crystal, space group, case, theory, remark, theoretical minimum direct band gap [eV], experiment
indium monosulfide, C2/m, "(001) in-plane biaxial strain of +1%, no out-of-plane cell relaxation", r²SCAN+rVV10, -, 1.864, "unstrained InS (orthorhombic, Pnnm): smallest direct gap 2.58 eV (single crystal, 10 K, optical absorption)"
ordered ZnS0.4Se0.4Te0.2, R3m, "(0001) in-plane biaxial strain of +1.6%, no out-of-plane cell relaxation", LDA, -, 0.237, -
1T-hafnium disulfide, -, +2% strain applied along the [1-100] axis, GW (G0W0@LDA), -, 2.909, -
Pd3Nb2Se8, Pbam, at 6 GPa, HSE06@PBE, "doubtful: the step to a band edge, which was taken from another method's bands, may not hold here", 0.792, -